Within PBEsol, the (10-10) surface of Ca2Ag (P-62m) (21.2 Å film) is found to have a calculated band gap of 0.00 eV.
Within r2SCAN+rVV10, an Al dopant on an Ir site (Al_{Ir}) in Ca₄IrO₆ (R3̄c) (substitution level 1/4) is found to have a net spin moment of the cell of 4 μB and a largest spin moment on one atom of 0.715 μB.
Within r2SCAN, a (112̄0)-oriented surface of CNTa₂ (P6̄m2) (t_film = 7.4 Å) is found to have a surface energy of 2.96 J/m².
Within r2SCAN, Ir₂RuZr (P4/mmm) is found to have a lattice constant a of 3.957 Å, a lattice constant c of 3.946 Å, a density of 15.50 g/cm³, a mean distance to the nearest neighbour of 2.794 Å and a mean distance from Ir to its 12 nearest neighbours of 2.796 Å.
A (101̄0)-oriented surface of Al₆Ge₂Rh (P6̄2m) (t_film = 17.5 Å) was studied in PBEsol, where its density of states within about 0.2 eV of the Fermi level equals 0.296 states/eV per atom.
Within optB88-vdW, Pt₂S₂Se₄Zr (Cm) is found to have an electron effective mass of 0.41 electron masses.
Within PBEsol, As substituting for Se (2-fold site) in a sheet of SbGaSe2Te (1 in 8) (remark: doubtful: the cells may differ in a second way, such as a distortion that only some of them made, so their differences needn't come from the stated change) is found to have a lattice constant a of 3.837 Å, a lattice constant b of 6.703 Å, a height between the outermost atoms of 8.430 Å and a change in area per atom of -5.431 %.
Within r2SCAN, a Zn dopant on a Co site (Zn_{Co}) in CoMn₃Si₄ (R3) (substitution level 1/4) is found to have a density of states within about 0.4 eV of the Fermi level of 0.461 states/eV per atom, a spin polarisation near the Fermi level of -42.93 %, a net spin moment of the cell of 22 μB and a largest spin moment on one atom of 2.338 μB.
Ba₂NbO₆Tl (R3̄) was studied in DD-r2SCANH, where its calculated widest gap near the Fermi level equals 4.199 eV and its calculated gap between filled and empty levels equals 4.199 eV.
SiZr₂ (P6̄2m) was studied in HSE06, where its volume equals 19.6 Å³ per atom. As measured, SiZr2 (I4/mcm) has a volume of 19.29 Å³/atom (diffraction).
The (11-20) surface of BaLaNO (R3m) (11.3 Å film) was studied in vdW-DF, where its electron affinity equals 0.38 eV.
A (100)-oriented film of AlZnZr₂ (t_film ≈ 11 Å, surface ∥ parent {110}_tet, Ga replacing the outermost Al) was studied in HSE06, where its density of states within about 0.2 eV of the Fermi level equals 0.757 states/eV per atom.
Within GW (G0W0 from r2SCAN), Sn4Hg2SeS2Te3 (Pm) is found to have a median energy of the optical transitions of 2.524 eV.
A (0 0 1)-oriented surface of N₃Sr₂Ta (C2/c) (t_film = 18.7 Å) was studied in r2SCAN, where its ionization energy equals 4.10 eV.
A P dopant on a S site (P_{S}) (next to 1 Mo and 2 Ti) in Mo₂S₃Se₃Ti (Cm) (substitution level 1/9) was studied in HSE06+D3(BJ) (remark: doubtful: it includes the strain energy of another functional's geometry), where its substitution energy equals 2.31 eV.
CuLa₄Mg (P4/mmm) was studied in PET-OMAD-S (machine-learned potential) (remark: doubtful: it relaxed to a cell whose proportions differ from the given one's by over 8%), where its formation energy equals -0.16 eV per atom.
A (101̄0)-oriented surface of Ga₂MnNi₃ (P3̄m1) (t_film = 14.0 Å) was studied in PET-OMat-S (machine-learned potential), where its surface energy equals 1.66 J/m².
Within optPBE-vdW, a neutral Si vacancy defect (Vac_{Si}) (site 2 of 3) in Fe₈Mn₃Si₅ (Pm3̄m) (32-atom supercell) is found to have a density of states within about 0.4 eV of the Fermi level of 0.711 states/eV per atom, a spin polarisation near the Fermi level of 69.32 %, a net spin moment of the cell of 14.01 μB and a largest spin moment on one atom of 2.308 μB.
Within r2SCAN-L, Ag₂Co₂Cu₃ (C2/m) (remark: doubtful: it includes the strain energy of another functional's geometry) is found to have a formation energy of 0.25 eV per atom.
Within HISS, a (112̄0)-oriented surface of Ag₂CaS₂ (P3̄m1) (t_film = 4.1 Å) is found to have a calculated smallest direct gap of 2.584 eV.
Within r2SCAN, Ag₃AuIn₂Ni₆ (P3m1) is found to have a lattice constant a of 4.935 Å and a lattice constant c of 8.962 Å.
Within PET-MAD-S 1.6+D3(BJ) (machine-learned potential), HNSr (I4mm) is found to have a volume of 14.1 Å³ per atom.
Within HSE06, Co2P2O7 (P21/c) (remark: not the ground state) is found to have a shortest distance between two atoms of 1.520 Å.
A (1 0 1)-oriented surface of AuPt₅V₄ (P4/mmm) (t_film = 10.7 Å) was studied in r2SCAN (remark: doubtful), where its mean distance to the nearest neighbour equals 2.610 Å, its distance between the film's outermost nuclei equals 10.08 Å and its shortest distance between two atoms equals 2.495 Å.
Within LDA, a (0 1 0)-oriented surface of HfNZr₂ (Immm) (t_film = 6.6 Å) is found to have a work function of 3.05 eV.
Nb5CrCN5 (Pm) was studied in HSE06 (remark: not the ground state), where its density of states within about 0.4 eV of the Fermi level equals 0.297 states/eV per atom, its spin polarisation near the Fermi level equals 5.46 % and its largest spin moment on one atom equals 2.845 μB.
AsFr₄HgP (P2₁/m) was studied in r2SCAN, where its formation energy equals -0.47 eV per atom.
Within PBEsol, a neutral La vacancy defect (Vac_{La}) in LaPtSb (P6₃mc) (24-atom cell, μi = μi(pure element)) is found to have a formation energy of 4.51 eV.
Within r2SCAN, a neutral Zr vacancy (site 2 of 2) in HfZr6In (P-6m2) (24-atom cell) is found to have a density of states within about 0.4 eV of the Fermi level of 1.014 states/eV per atom.
Within PBEsol, Sc2Al4As5Se (C2) is found to have a mean distance from Sc to its 6 nearest neighbours of 2.716 Å and a mean distance from Al to its 6 nearest neighbours of 2.648 Å.
A Ge dopant on a Si site (Ge_{Si}) in Ca₂Pd₃Si (R3̄m) (12.5% Ge-doped) was studied in HISS, where its density of states within about 0.4 eV of the Fermi level equals 0.198 states/eV per atom.
Within r2SCAN, the (110) surface of RuCoGaGe (F-43m) (4.2 Å film) (remark: doubtful) is found to have a magnetic moment of 0.36 μB per atom.